DFT results

Crystal & Space group & System & Theory & Remark & Result & experimental value \\
\hline
Ni3Al & Pmmn & - & PET-OMat-S (machine-learned potential) & - & average volume per atom 11.3 Å³/atom & - \\
rhombohedral perovskite LaAlO3 & - & P_{Al}, P doping level: 25% & DD-RSH-CAM+SOC & - & calculated largest Eg near the Fermi energy 4.672 eV; calculated energy separation between the highest filled and lowest empty states 4.672 eV & undoped LaAlO3 (R-3c): band gap 5.6 eV (single crystal, optical measurement) \\
K2SnZrSe4 & P2/m & Hf_{Zr}, 1-in-4 replacement & DFT (PBEsol) & - & substitutional energy 0.15 eV & - \\
Mg5RhHg & C2/m & - & DFT (PBEsol) & - & electronic DOS in a window of about ±0.4 eV centered on the Fermi energy 0.431 states/eV per atom & - \\
Mg3ScNi4(1 1 0) & P4/mmm & 4.4 Å thick layer & HSE06 hybrid DFT & - & calculated energy band gap 0.00 eV & - \\
MgLaCoAl2 & P4/mmm & Va_{Al}⁰, 30-atom simulation cell & revTPSS & - & electronic DOS in a window of about ±0.4 eV centered on the Fermi energy 0.532 states/eV per atom & - \\
BiSb3Se4Te2 & Cm & 2D sheet, thickness 1 layer & r2SCAN+D3(BJ) & - & cleavage energy Ecl 0.31 J m⁻² & - \\
AlBP2 & Pmn21 & Zn substituting for Al, 1 in 8 & DFT-LDA & doubtful: it includes the strain energy of another functional's geometry & substitutional energy 0.71 eV & - \\
ordered Sn0.25Si0.75 & Pm & Va_{Sn}⁰ (site 1 of 3), 24-atom simulation cell & HSE12s & - & electronic DOS in a window of about ±0.4 eV centered on the Fermi energy 0.133 states/eV per atom & - \\
RhPt9Ni2 & P4/mmm & Mn_{Ni}, 1-in-8 replacement & r2SCAN meta-GGA & - & substitutional energy -1.64 eV & - \\
W8Cr & I4/mmm & - & PET-OMat-S (machine-learned potential) & - & second-order elastic constant C44 130.0 GPa; ν (Hill average) 0.296; isotropic aggregate VP 5.096 km/s; transverse acoustic velocity vT in polycrystalline form 2.741 km/s; elastic Debye temperature θD 363.7 K & - \\
NaNb3O8 & Ibam & W_{Nb} (8-fold site), 1-in-6 replacement & r2SCAN meta-GGA & - & net μ_spin per cell 1 μB; maximum local spin moment 0.474 μB & - \\
BiSBr & P2_1/m & 2D sheet, 3-layer & HSE06+D3 & - & cleavage energy Ecl 0.18 J m⁻² & - \\
ordered Mg0.2Cd0.8Se(1 0 0) & I-4 & 4.8 Å thick layer & DFT (PBEsol) & - & surface energy per unit area 0.51 J m⁻² & - \\
V2Ti2O7(0 1 0) & P-1 & 10.0 Å thick layer & MACE-MPA-0 (machine-learned potential) & - & surface energy per unit area 0.85 J m⁻² & - \\
ScRu2Ga2(1 0 0) & P4/mbm & 14.1 Å thick layer & DFT (PBEsol) & - & work function φ 4.50 eV & - \\